We ran r2SCAN meta-GGA on ordered Ga$_{0.5}$Al$_{1.5}$O$_{3}$ (Cm) (temperature: 300, grain: 20) and found that its c-axis lattice thermal conductivity at 300 K from the Boltzmann transport equation with r2SCAN is 23.14 W m⁻¹ K⁻¹.

When LiBiO2 (Ibam) is measured, the volume is 14.51 Å³/atom (diffraction). We ran r2SCAN meta-GGA on LiBiO2 (Iba2) and found that its atomic volume is 15.0 A^3/atom.

We ran HSE06+D3 on (OF$_{2}$)(CF$_{4}$) (Cmc2$_{1}$) and found that its calculated minimum vertical gap between the valence and conduction bands is 6.52 eV, its mass density is 1.82 g/cm3 and its E$_{compound}$ − E$_{competing}$ phases is 30 meV atom⁻¹.

When LuMg2N2 (P-3m1) (spin-orbit: if heavy) is calculated with the Boltzmann equation for a metal (on r2SCAN's electron-phonon coupling, with PBEsol's spin-orbit correction), the intrinsic (phonon-limited) resistivity ρ at 300 K is 33.00 μΩ cm, the electrical resistivity due to phonon scattering at 300 K in the direction of highest conductivity (r²SCAN plus any spin-orbit coupling correction) is 23.43 μΩ cm, the maximum-to-minimum directional resistivity ratio from r2SCAN with any spin-orbit coupling correction is 7.69, the electron mean free path λ at 300 K (r2SCAN, with any SOC correction) is 11.4 nm, the r2SCAN Drude scattering time τ of electrons at 300 K, including any SOC correction is 17.5 fs and the r2SCAN resistivity of a square wire of width 8 nm at 300 K, including any spin-orbit correction is 48.6 μΩ cm.

We ran r2SCAN meta-GGA on ZnBe$_{7}$O$_{8}$ (P$\bar{4}$m2) and found that its calculated E$_{gap}$ is 4.28 eV.

When Cs$_{6}$NiAs$_{2}$ (Cmcm) is calculated with r2SCAN meta-GGA, the E$_{f}$ is -0.29 eV/atom.

When NaAgZn$_{4}$Sc$_{2}$O$_{8}$ (P6$_{3}$/mmc) is calculated with HSE06 hybrid DFT, the calculated E$_{gap}$ is 2.60 eV.

Measurements on ZnO (P63mc) find a hole mass of 0.59 m_e (overall value). When ZnO (P4/nmm) is calculated with r2SCAN+rVV10, averaged at 300 K, the direction-averaged hole mass is 0.82 m_e.